KInHf2Se6 (Amm2, No. 38)
functional: PBE
formation energy from the elements: -0.91 eV atom⁻¹

TaWRu3Co3 (P4mm, No. 99), (001)-plane biaxial strain: +0.75%
functional: r2SCAN
volume per atom: 13.1 Å^3/atom

In3Sc2N5 (R-3m, No. 166)
functional: r2SCAN+rVV10
me*: 0.19 m₀

tin disulfide (I-42d, No. 122), (001)-plane biaxial strain: +1.2%
functional: HSE06@PBE
theoretical Eg: 2.87 eV
experimental value: unstrained SnS2 (2H polytype, hexagonal layered, P-3m1): band gap 2.25 eV (single crystal, 300 K, FTIR optical absorption)